Computed values

[r²SCAN] AgAl (Pmmn): theoretical band gap = 0.0 eV
[LAK] NbMo4 (R-3m) (remark: doubtful: it includes the strain energy of another functional's geometry): energy of formation = 0.4 eV/atom
[PET-MAD-S 1.6 (machine-learned potential)] ZnIn₂ (I4/mcm): volume = 22 Å³/atom
[MACE-MPA-0 (machine-learned potential)] BaSrPb₂O₆ (P4/mmm): energy of formation = -1.8 eV/atom
[PBEsol] CuAu-ordered AlGaN₂, under biaxial strain of +2% in the (001) plane: strain normal to the (001) plane = -2.311 %
[PBEsol] Fe₃Co₂Pd (Cmmm): net moment = 2.1 μB/atom
[PBE] BaLaGaO₄ (I4mm), uniaxial strain ∥ [001]: -3%: volume = 15 Å³/atom; vs experiment: unstrained BaLaGaO4 (P212121): volume 15.42 Å³/atom (diffraction)
[r²SCAN] CdHgSe₂ (P4/mmm), Amm2 starting geometry: energy of formation = -0.4 eV/atom
[PBE] InGaO3 (I4/mcm) (remark: doubtful): hole mass (harmonic mean over directions) = 2.274 m_e
[WC] ScAlN₂ (P4/mmm), under biaxial strain of -1.6% in the (110) plane: theoretical band gap = 0.5 eV
[PET-MAD-S 1.6+D3(BJ) (machine-learned potential)] wurtzite gallium(III) arsenide (P6₃mc): energy of formation = -0.4 eV/atom; vs experiment: GaAs (F-43m): formation enthalpy -71 kJ/mol (298 K)
[PBEsol] Cs₂NiO₂ (I4/mmm), under biaxial strain of -2.4% in the (001) plane (remark: doubtful): hole mass (harmonic mean over directions) = 1.839 m_e